Computed values

PBE+U predicts that Cs2Ni3PbF12 [R-3m] has a cell parameter a of 7.465 Å and a c lattice constant of 19.22 Å. PBEsol gives trigonal ScLaO3 [P3m1] a cell parameter a of 3.679 Å, a c lattice constant of 5.780 Å, a ρ of 5.681 g/cm3, an average nearest-neighbor distance ⟨d_NN⟩ of 2.180 Å and a minimum distance from Sc to any other atom of 1.984 Å. When ScLaO3 (perovskite, Pnma) is measured, the density is 5.786 g/cm³ (from unit-cell volume). PBEsol predicts that monoclinic MnMgTe2 [Cm] (uniaxial strain ε = +1.5% along [001]) has a cell parameter a of 7.626 Å, a b-axis lattice constant of 4.471 Å, a c lattice constant of 7.396 Å, a ρ of 4.404 g/cm3, an average nearest-neighbor distance ⟨d_NN⟩ of 2.703 Å and a minimum distance from Te to its nearest neighbors of 2.679 Å. PBEsol gives orthorhombic Hf4Bi2NaKO12 [Pmm2] ((100) biaxial strain, ε = -1%) a cell parameter a of 5.776 Å, a b-axis lattice constant of 8.126 Å, a c lattice constant of 5.831 Å, a ρ of 8.410 g/cm3, an average nearest-neighbor distance ⟨d_NN⟩ of 2.094 Å and a minimum distance from O to its nearest neighbors of 1.988 Å. PBE predicts that trigonal NbMnP2 [P-3m1] (P = 3 GPa) has a cell parameter a of 3.290 Å, a c lattice constant of 6.058 Å, a ρ of 6.135 g/cm3, an average nearest-neighbor distance ⟨d_NN⟩ of 2.383 Å, a minimum distance from Mn to its nearest neighbors of 2.332 Å and a maximum first-shell Mn–neighbour separation r_max of 2.332 Å. r²SCAN predicts that trigonal Cd4SeTe3 [P3m1] ((0001) biaxial strain, ε = -2%) has a cell parameter a of 4.470 Å, a c lattice constant of 15.18 Å, a ρ of 5.763 g/cm3, an average nearest-neighbor distance ⟨d_NN⟩ of 2.750 Å, a minimum distance from Se to its nearest neighbors of 2.654 Å and a maximum first-shell Se–neighbour separation r_max of 2.703 Å. PBEsol gives PdAuSn8 [C222] a cell parameter a of 6.463 Å, a b-axis lattice constant of 11.51 Å, a c lattice constant of 6.499 Å, a ρ of 8.607 g/cm3 and an average nearest-neighbor distance ⟨d_NN⟩ of 2.794 Å. PBE predicts that trigonal Al2Ga2N3P [P3m1] has a cell parameter a of 3.319 Å, a c lattice constant of 11.05 Å, a ρ of 4.196 g/cm3 and an average nearest-neighbor distance ⟨d_NN⟩ of 1.999 Å. PBE gives orthorhombic Fe2YBGe [Cmcm] a cell parameter a of 3.884 Å, a b-axis lattice constant of 10.51 Å and a c lattice constant of 7.033 Å. PBE+U predicts that CsVOF4 [Pnma] has a cell parameter a of 5.679 Å, a b-axis lattice constant of 6.487 Å and a c lattice constant of 14.38 Å. Experiment gives CsVOF4 (Pnma) a = 5.484, b = 6.342, c = 14.034 Å (diffraction, on the paper's own axes). PBE predicts that trigonal Mo3Ta3C4 [P3m1] ((0001) biaxial strain, ε = +1.6%) has a cell parameter a of 3.167 Å, a c lattice constant of 29.06 Å, a ρ of 11.57 g/cm3, an average nearest-neighbor distance ⟨d_NN⟩ of 2.174 Å, a minimum distance from C to its nearest neighbors of 2.075 Å and a maximum first-shell C–neighbour separation r_max of 2.267 Å. r²SCAN gives monoclinic Ge3C [P2_1/m] a cell parameter a of 6.012 Å, a b-axis lattice constant of 3.723 Å, a c lattice constant of 6.259 Å, a ρ of 5.451 g/cm3, an average nearest-neighbor distance ⟨d_NN⟩ of 2.118 Å and a ∠(a, c) of the conventional cell of 90.65 °. PBE+D3(BJ) predicts that orthorhombic BiAuH4 [Cmmm] (P = 4.5 GPa) has a cell parameter a of 6.281 Å, a b-axis lattice constant of 6.714 Å, a c lattice constant of 3.268 Å, a ρ of 9.880 g/cm3 and an average nearest-neighbor distance ⟨d_NN⟩ of 1.863 Å. PBE predicts that Co2Pt6Zn4Si3 [Cmcm] has a cell parameter a of 2.735 Å, a b-axis lattice constant of 28.16 Å and a c lattice constant of 11.68 Å. PBE+U predicts that Lu3VO7 [C2221] has a cell parameter a of 7.385 Å, a b-axis lattice constant of 10.16 Å and a c lattice constant of 7.166 Å. rev-vdW-DF2 gives hexagonal In2PCl [P-6m2] a cell parameter a of 4.189 Å, a c lattice constant of 17.94 Å, a ρ of 3.607 g/cm3 and an average nearest-neighbor distance ⟨d_NN⟩ of 2.667 Å.